Simulation summary

GGA-PBE predicts that LaInSb [I4$_{1}$md] (under an applied pressure of 0.5 GPa) has a unit-cell edge length a of 4.334 angstrom, a lattice parameter c of 19.96 angstrom, a crystallographic density D$_{x}$ of 6.652 g/cc, an average nearest-neighbor distance ⟨d$_{NN}$⟩ of 3.053 angstrom, a minimum first-shell distance around In of 2.919 angstrom and a longest In bond length in the first coordination shell of 3.034 angstrom.
r²SCAN predicts that luzonite Al$_{0.25}$Ga$_{0.75}$As has a unit-cell edge length a of 5.670 angstrom, a crystallographic density D$_{x}$ of 4.881 g/cc and an average nearest-neighbor distance ⟨d$_{NN}$⟩ of 2.454 angstrom.
r²SCAN predicts that In$_{4}$Ga$_{3}$As$_{3}$Sb$_{4}$ [Cm] (under an applied pressure of 1.5 GPa) has a unit-cell edge length a of 18.89 angstrom, a cell parameter along the b axis of 4.342 angstrom, a lattice parameter c of 10.58 angstrom, a crystallographic density D$_{x}$ of 5.701 g/cc, an average nearest-neighbor distance ⟨d$_{NN}$⟩ of 2.581 angstrom and a minimum first-shell distance around In of 2.624 angstrom.
rev-vdW-DF2 predicts that HfMoSeTe$_{3}$ [P3m1] (+1% biaxial strain parallel to (0001)) has a unit-cell edge length a of 3.681 angstrom, a lattice parameter c of 13.57 angstrom, a crystallographic density D$_{x}$ of 7.675 g/cc, an average nearest-neighbor distance ⟨d$_{NN}$⟩ of 2.749 angstrom, a minimum first-shell distance around Hf of 2.663 angstrom and a longest Hf bond length in the first coordination shell of 2.890 angstrom.
GGA-PBEsol gives ordered Sn$_{0.125}$Si$_{0.375}$Ge$_{0.5}$ [Amm2] (uniaxial strain ε = +1.2% along [010]) a unit-cell edge length a of 4.017 angstrom, a cell parameter along the b axis of 8.151 angstrom, a lattice parameter c of 11.34 angstrom, a crystallographic density D$_{x}$ of 4.414 g/cc, an average nearest-neighbor distance ⟨d$_{NN}$⟩ of 2.436 angstrom and a minimum first-shell distance around Ge of 2.394 angstrom.
GGA-PBE predicts that ordered Sc$_{0.8}$Al$_{0.2}$N [R$\bar{3}$m] (uniaxial strain ε = -1.5% along [11$\bar{2}$0]) has a unit-cell edge length a of 3.141 angstrom, a lattice parameter c of 38.41 angstrom, a crystallographic density D$_{x}$ of 4.245 g/cc, an average nearest-neighbor distance ⟨d$_{NN}$⟩ of 2.192 angstrom, a minimum first-shell distance around Al of 2.111 angstrom and a longest Al bond length in the first coordination shell of 2.169 angstrom.
Experimentally, unstrained Y5Si3 (P63/mcm) has a = 8.41, c = 6.344 Å and a density of 4.56 g/cm³ (X-ray). r²SCAN predicts that Y5Si3 [P63/mcm] (-1.5% uniaxial strain along [0001]) has a unit-cell edge length a of 8.473 angstrom, a lattice parameter c of 6.302 angstrom, a crystallographic density D$_{x}$ of 4.481 g/cc, an average nearest-neighbor distance ⟨d$_{NN}$⟩ of 2.945 angstrom, a minimum first-shell distance around Y of 2.910 angstrom and a longest Y bond length in the first coordination shell of 3.768 angstrom.
r²SCAN predicts that Hf2Nb2Mo2C5 [Cm] has a unit-cell edge length a of 5.543 angstrom, a cell parameter along the b axis of 9.384 angstrom, a lattice parameter c of 5.537 angstrom, a crystallographic density D$_{x}$ of 9.778 g/cc, an average nearest-neighbor distance ⟨d$_{NN}$⟩ of 2.122 angstrom and a cell angle beta (conventional cell) of 110.4 °.
rev-vdW-DF2 gives PbSnO$_{2}$ [P4/nmm] a unit-cell edge length a of 3.928 angstrom, a lattice parameter c of 10.01 angstrom, a crystallographic density D$_{x}$ of 7.696 g/cc and an average nearest-neighbor distance ⟨d$_{NN}$⟩ of 2.279 angstrom.
When AgGaS2 (I-42d) is measured, a = 5.755, c = 10.28 Å (chalcopyrite, 298 K) and the density is 4.72 g/cm³ (chalcopyrite, X-ray). LDA gives tetragonal AgGaS$_{2}$ a unit-cell edge length a of 5.590 angstrom, a lattice parameter c of 10.50 angstrom, a crystallographic density D$_{x}$ of 4.893 g/cc, an average nearest-neighbor distance ⟨d$_{NN}$⟩ of 2.331 angstrom, a minimum first-shell distance around Ga of 2.287 angstrom and a longest Ga bond length in the first coordination shell of 2.287 angstrom.
GGA-PBEsol predicts that Zr$_{3}$C$_{2}$ [P6$_{3}$/mmc] (under an applied pressure of 8 GPa) has a unit-cell edge length a of 3.246 angstrom, a lattice parameter c of 16.05 angstrom, a crystallographic density D$_{x}$ of 6.750 g/cc, an average nearest-neighbor distance ⟨d$_{NN}$⟩ of 2.234 angstrom, a minimum first-shell distance around C of 2.210 angstrom and a longest C bond length in the first coordination shell of 2.332 angstrom.
PBE+U gives CdNiF$_{4}$ [I4/mcm] a unit-cell edge length a of 5.367 angstrom and a lattice parameter c of 10.57 angstrom.
In experiments on InSb (F-43m), a = 6.48 Å (cubic) and the density is 5.789 g/cm³ (cubic, single crystal, 298 K). GGA-PBE gives InSb a unit-cell edge length a of 6.636 angstrom, a crystallographic density D$_{x}$ of 5.377 g/cc, an average nearest-neighbor distance ⟨d$_{NN}$⟩ of 2.873 angstrom, a minimum first-shell distance around Sb of 2.873 angstrom and a longest Sb bond length in the first coordination shell of 2.873 angstrom.
GGA-PBEsol predicts that SnGe$_{2}$N$_{4}$ [Imma] (+1% biaxial strain parallel to (001)) has a unit-cell edge length a of 6.070 angstrom, a cell parameter along the b axis of 6.111 angstrom, a lattice parameter c of 8.433 angstrom, a crystallographic density D$_{x}$ of 6.795 g/cc, an average nearest-neighbor distance ⟨d$_{NN}$⟩ of 1.967 angstrom and a minimum first-shell distance around N of 1.897 angstrom.
r²SCAN predicts that ordered In$_{0.25}$Ga$_{0.75}$N [P3m1] has a unit-cell edge length a of 3.273 angstrom, a lattice parameter c of 10.73 angstrom, a crystallographic density D$_{x}$ of 6.339 g/cc and an average nearest-neighbor distance ⟨d$_{NN}$⟩ of 1.966 angstrom.
GGA-PBE gives an isolated sheet of ZrSnSe$_{4}$ a unit-cell edge length a of 3.792 angstrom, a cell parameter along the b axis of 6.770 angstrom, an average nearest-neighbor distance ⟨d$_{NN}$⟩ of 2.713 angstrom and a thickness between the outermost atoms of 3.201 angstrom.
GGA-PBEsol gives LaGdCuO4 [I4mm] a unit-cell edge length a of 3.903 angstrom, a lattice parameter c of 12.16 angstrom, a crystallographic density D$_{x}$ of 7.597 g/cc and an average nearest-neighbor distance ⟨d$_{NN}$⟩ of 2.143 angstrom.
GGA-PBEsol predicts that Ga$_{7}$As$_{6}$Sb [I$\bar{4}$m2] (+1.6% biaxial strain parallel to (001)) has a unit-cell edge length a of 4.121 angstrom, a lattice parameter c of 39.37 angstrom, a crystallographic density D$_{x}$ of 5.261 g/cc, an average nearest-neighbor distance ⟨d$_{NN}$⟩ of 2.486 angstrom, a minimum first-shell distance around Sb of 2.601 angstrom and a longest Sb bond length in the first coordination shell of 2.601 angstrom.
r²SCAN gives Sr2Tl2NP [Pmmm] a unit-cell edge length a of 4.543 angstrom, a cell parameter along the b axis of 4.987 angstrom, a lattice parameter c of 7.438 angstrom, a crystallographic density D$_{x}$ of 6.199 g/cc, an average nearest-neighbor distance ⟨d$_{NN}$⟩ of 2.592 angstrom and a minimum first-shell distance around Sr of 3.011 angstrom.
GGA-PBEsol predicts that zincblende SnC has a unit-cell edge length a of 5.033 angstrom, a crystallographic density D$_{x}$ of 6.811 g/cc and an average nearest-neighbor distance ⟨d$_{NN}$⟩ of 2.179 angstrom.
GGA-PBEsol predicts that ordered Mg$_{0.75}$Cd$_{0.125}$Zn$_{0.125}$O [P4/mmm] (uniaxial strain ε = -2% along [001]) has a unit-cell edge length a of 4.351 angstrom, a lattice parameter c of 8.409 angstrom, a crystallographic density D$_{x}$ of 4.712 g/cc, an average nearest-neighbor distance ⟨d$_{NN}$⟩ of 2.071 angstrom, a minimum first-shell distance around O of 1.977 angstrom and a longest O bond length in the first coordination shell of 2.227 angstrom.
In experiments on CoSi (P213), the density is 6.58 g/cm³. GGA-PBEsol predicts that B2 CoSi has a unit-cell edge length a of 2.749 angstrom, a crystallographic density D$_{x}$ of 6.953 g/cc and an average nearest-neighbor distance ⟨d$_{NN}$⟩ of 2.381 angstrom.
GGA-PBEsol gives SnGeSiO$_{6}$ [P2] a unit-cell edge length a of 5.365 angstrom, a cell parameter along the b axis of 5.992 angstrom, a lattice parameter c of 5.496 angstrom, a crystallographic density D$_{x}$ of 3.369 g/cc, an average nearest-neighbor distance ⟨d$_{NN}$⟩ of 1.692 angstrom and a cell angle beta (conventional cell) of 118.4 °.
GGA-PBEsol predicts that Ca$_{2}$ScNbO$_{6}$ [P4/mmm] has a unit-cell edge length a of 3.984 angstrom, a lattice parameter c of 8.027 angstrom, a crystallographic density D$_{x}$ of 4.092 g/cc, an average nearest-neighbor distance ⟨d$_{NN}$⟩ of 2.099 angstrom, a minimum first-shell distance around Sc of 1.992 angstrom and a longest Sc bond length in the first coordination shell of 2.077 angstrom.
GGA-PBE gives Ni3GeSi2 [Pmm2] a unit-cell edge length a of 3.173 angstrom, a cell parameter along the b axis of 3.259 angstrom, a lattice parameter c of 14.27 angstrom, a crystallographic density D$_{x}$ of 6.861 g/cc, an average nearest-neighbor distance ⟨d$_{NN}$⟩ of 2.347 angstrom and a minimum first-shell distance around Ni of 2.309 angstrom.
r²SCAN predicts that Ru$_{5}$Cu$_{2}$Al$_{7}$ [P4/mmm] (+1.6% biaxial strain parallel to (001)) has a unit-cell edge length a of 3.070 angstrom, a lattice parameter c of 19.98 angstrom, a crystallographic density D$_{x}$ of 7.242 g/cc, an average nearest-neighbor distance ⟨d$_{NN}$⟩ of 2.573 angstrom, a minimum first-shell distance around Ru of 2.524 angstrom and a longest Ru bond length in the first coordination shell of 3.070 angstrom.
GGA-PBE predicts that ordered PtPdGe$_{0.5}$Si$_{1.5}$ [Pm] (-0.5% biaxial strain parallel to (001)) has a unit-cell edge length a of 5.664 angstrom, a cell parameter along the b axis of 3.570 angstrom, a lattice parameter c of 6.155 angstrom, a crystallographic density D$_{x}$ of 10.14 g/cc, an average nearest-neighbor distance ⟨d$_{NN}$⟩ of 2.449 angstrom and a minimum first-shell distance around Si of 2.410 angstrom.
GGA-PBE predicts that InGaAlN3 [Cm] has a unit-cell edge length a of 10.94 angstrom, a cell parameter along the b axis of 3.279 angstrom, a lattice parameter c of 4.669 angstrom, a crystallographic density D$_{x}$ of 5.557 g/cc, an average nearest-neighbor distance ⟨d$_{NN}$⟩ of 1.957 angstrom and a cell angle beta (conventional cell) of 115.2 °.
LDA gives Fe$_{2}$CoNi [P4/mmm] (uniaxial strain ε = +0.5% along [001]) a unit-cell edge length a of 2.843 angstrom, a lattice parameter c of 5.238 angstrom, a crystallographic density D$_{x}$ of 8.997 g/cc, an average nearest-neighbor distance ⟨d$_{NN}$⟩ of 2.398 angstrom, a minimum first-shell distance around Fe of 2.397 angstrom and a longest Fe bond length in the first coordination shell of 2.843 angstrom.
r²SCAN predicts that RuIrO$_{4}$ [Cmmm] (-0.8% biaxial strain parallel to (010)) has a unit-cell edge length a of 6.296 angstrom, a cell parameter along the b axis of 6.386 angstrom, a lattice parameter c of 3.123 angstrom, a crystallographic density D$_{x}$ of 9.450 g/cc, an average nearest-neighbor distance ⟨d$_{NN}$⟩ of 1.945 angstrom and a longest Ir bond length in the first coordination shell of 1.986 angstrom.
PBE+D3(BJ) predicts that ordered GaSe$_{0.75}$S$_{0.25}$ [P3m1] (uniaxial strain ε = -1% along [1$\bar{1}$00]) has a unit-cell edge length a of 3.712 angstrom, a lattice parameter c of 15.79 angstrom, a crystallographic density D$_{x}$ of 4.799 g/cc, an average nearest-neighbor distance ⟨d$_{NN}$⟩ of 2.438 angstrom, a minimum first-shell distance around Ga of 2.384 angstrom and a longest Ga bond length in the first coordination shell of 2.470 angstrom.
Experimentally, TiAs (P63/mmc) has a = 3.64, c = 6.15 Å (β, NiAs type). GGA-PBEsol gives NiAs-type TiAs [P63/mmc] a unit-cell edge length a of 3.612 angstrom, a lattice parameter c of 6.067 angstrom, a crystallographic density D$_{x}$ of 5.950 g/cc, an average nearest-neighbor distance ⟨d$_{NN}$⟩ of 2.578 angstrom, a minimum first-shell distance around As of 2.578 angstrom and a longest As bond length in the first coordination shell of 2.578 angstrom.